Simulation summary

Zn6AuNi5 (No. 47), (100) plane strained biaxially by +2% by PBEsol -> unit cell dimension a 3.283 Å, b 5.462 Å, c-axis length 8.197 Å, density 9.972 g/cc, mean NN distance 2.505 Å, minimum first-shell coordination distance d_min of Zn 2.473 Å
Ga2BaAs2 (No. 14), pressurized to 3 GPa by PBEsol -> unit cell dimension a 7.274 Å, b 9.555 Å, c-axis length 7.550 Å, density 5.977 g/cc, mean NN distance 2.629 Å, minimum first-shell coordination distance d_min of As 2.486 Å [lab value: Ga2BaAs2 (P21/c): a = 7.495 Å (single crystal, single-crystal X-ray diffraction, on the paper's own axes); Ga2BaAs2 (phase not stated) at ambient pressure: density 5.53 g/cm³ (200 K, calculated from X-ray cell)]
TlAuCs2I6 (No. 123) by r2SCAN -> unit cell dimension a 6.082 Å, c-axis length 11.85 Å, density 5.414 g/cc, mean NN distance 3.166 Å, minimum first-shell coordination distance d_min of Au 2.724 Å, longest center-to-vertex distance in the Au coordination polyhedron 2.724 Å
AgS (No. 15), (001) plane strained biaxially by -2.4% by PBEsol -> unit cell dimension a 5.907 Å, b 4.127 Å, c-axis length 6.364 Å, density 6.240 g/cc, mean NN distance 2.411 Å, minimum first-shell coordination distance d_min of S 2.411 Å